First-principles data

Task: estimate the HSE06+D3(BJ) result for NbCdBr4 (C2/m) (on the lattice of NbCdI4) (remark: without LO-TO splitting).
Answer: ω_max(Γ) 247 cm^-1

Q: What does PBEsol give for GaAlB2Sb4 (Amm2) (remark: without LO-TO splitting)?
A: The ω_max(Γ) is 519 cm^-1.

Task: estimate the PBEsol result for HgO (mercury oxide) (Pm-3n).
Answer: average volume per atom 21.5 Å³/atom
In experiments on HgO (Imm2), the volume is 16.13 Å³/atom (diffraction).

Task: estimate the Hartree-Fock result for LiGeAs (R-3m).
Answer: computed minimum vertical band gap 3.899 eV

Task: estimate the PBEsol result for trigonal dilithium hexafluorozirconate.
Answer: lowest optical phonon frequency at Γ (imaginary shown as negative) 161.0 cm^-1, Tr(κ_L)/3 at room temperature 3.174 W m-1 K-1, κ_L (⊥ c, 300 K) 2.880 W m-1 K-1, κ_L,c(300 K) 3.762 W m-1 K-1 and mean κ_lat of the monoisotopic crystal at room temperature 3.184 W m-1 K-1

Task: estimate the PBEsol result for BeZn2CdTe4 (Pm).
Answer: electron effective mass m* 0.11 m_e

Q: What does SOGGA give for AuSn2 (R-3m) (+0.75% shear strain between [11-20] and [0001])?
A: The density of states within about 0.2 eV of the Fermi energy is 0.494 states/eV per atom, the Fermi-surface average of v_F is 9.593 10⁵ m/s, the E(ε) − E(0) is 0.080 meV atom⁻¹ and the shear stress component is 0.107 GPa.

Task: estimate the optB86b-vdW result for Pd5InSb (P4/mmm).
Answer: computed energy band gap 0.00 eV

Q: What does HSE06 give for Ga3AlSbAs3 (P3m1)?
A: The computed energy band gap is 0.27 eV.

Task: estimate the GAM result for La2P (I4_1/amd).
Answer: formation enthalpy -0.58 eV/atom

Q: What does Stillinger-Weber (force field) give for Cd3Hg2S4Te (R3m)?
A: The elastic constant C44 is 25.73 GPa, the Poisson's ratio (Voigt–Reuss–Hill average) is 0.293, the polycrystalline longitudinal elastic wave velocity v_l is 3.930 km/s, the transverse sound velocity v_t of the polycrystalline aggregate is 2.127 km/s and the Debye temperature Θ_D from the average sound velocity is 237.3 K.

Task: estimate the HSE06 result for La2PdGa (Amm2).
Answer: computed energy band gap 0.00 eV